CuAuCdSiTe₄ in I4̄, #82 by N12 → polycrystalline transverse sound velocity 1.762 km s⁻¹, Debye characteristic temperature from elastic data 191.6 K
CuAl2-type Ta₂Ni, +3% equibiaxial strain in (001) by r²SCAN → volume 16.1 Å3/atom; vs observed: unstrained Ta2Ni (I4/mcm): volume 15.69 Å³/atom (diffraction)